Calculated properties

| Compound | Space group | experimental value | Functional | Remark | Formation energy [eV/atom] |
|---|---|---|---|---|---|
| Y2InCu3 | P4mm | - | mBEEF | doubtful: it includes the strain energy of another functional's geometry | -0.24 |
| Zr3ScIn2Al2 | I4mm | - | DFT (PBEsol) | - | -0.44 |
| half-Heusler TiIrAs | F4̄3m | - | PET-OMAD-S (machine-learned potential) | - | -0.79 |
| B2 In1 Lu1 O6 | R3̄ | - | hybrid DFT (HSE06) | - | -2.71 |
| Na2 O4 Si1 Sr1 | I4̄2m | - | DFT (r2SCAN) | - | -2.67 |
| S3 Sn2 | P3̄m1 | S3 Sn2 (Pnma): formation enthalpy -254 kJ/mol (at 298 K, by Knudsen effusion) | r2SCAN+rVV10 | - | -0.50 |
| Si2 V3 W1 | Fmm2 | - | hybrid DFT (HSE06) | - | -0.44 |
| ordered Nb₀.₅Ta₀.₅Al | Cmmm | - | DFT (r2SCAN) | - | -0.31 |
| Pd3Se2 | R32 | - | BLYP | doubtful: it includes the strain energy of another functional's geometry | -0.18 |
| Cs1 Li1 Mg1 S2 | C2/m | - | hybrid DFT (HSE06) | - | -1.49 |
| K2Bi2O2SSe | P4mm | - | rev-vdW-DF2 | doubtful: it includes the strain energy of another functional's geometry | -0.92 |
| Co1 H6 Lu1 | R3̄m | - | SevenNet-l3i5 (machine-learned potential) | - | -0.27 |
| Lu2IrNi3 | R-3m | - | DFT (PBEsol) | - | -0.61 |
| Ge1 Rh1 Si2 Sr1 | I4mm | - | hybrid DFT (HSE06) | - | -0.65 |
| ordered BeHg₀.₅Zn₁.₅Te₃ | P3m1 | - | DFT (r2SCAN) | - | -0.42 |
| ordered Sc₀.₂Al₀.₄Ga₀.₄N | R3m | - | r2SCAN+D3(BJ) | - | -1.26 |
| Al1 Mg3 Sc4 | P4/mmm | - | MACE-MPA-0 (machine-learned potential) | - | -0.15 |
| Ge2 Pb1 Sn1 Te6 | P312 | - | PET-MAD-S 1.6 (machine-learned potential) | doubtful: it includes the strain energy of another functional's geometry | -0.21 |
| In4 N3 Sb1 | Pmm2 | - | MS-PBEl | - | 0.31 |
| GaP | P-6m2 | GaP (cubic, F-43m): formation enthalpy -102.5 kJ/mol (298 K) | RPA@r2SCAN | - | 0.14 |
| ordered Cd₀.₄Hg₀.₆S | R3m | - | rev-vdW-DF2 | doubtful: it includes the strain energy of another functional's geometry | -0.38 |
| Hf1 N2 V1 | I4₁/amd | - | DFT (PBEsol) | not the ground state | -1.44 |
| Ba2 H3 In3 Sn3 Sr1 | R3 | - | hybrid DFT (HSE06) | - | -0.50 |
| Bi4 O4 S3 | Amm2 | - | DFT (r2SCAN) | - | -0.93 |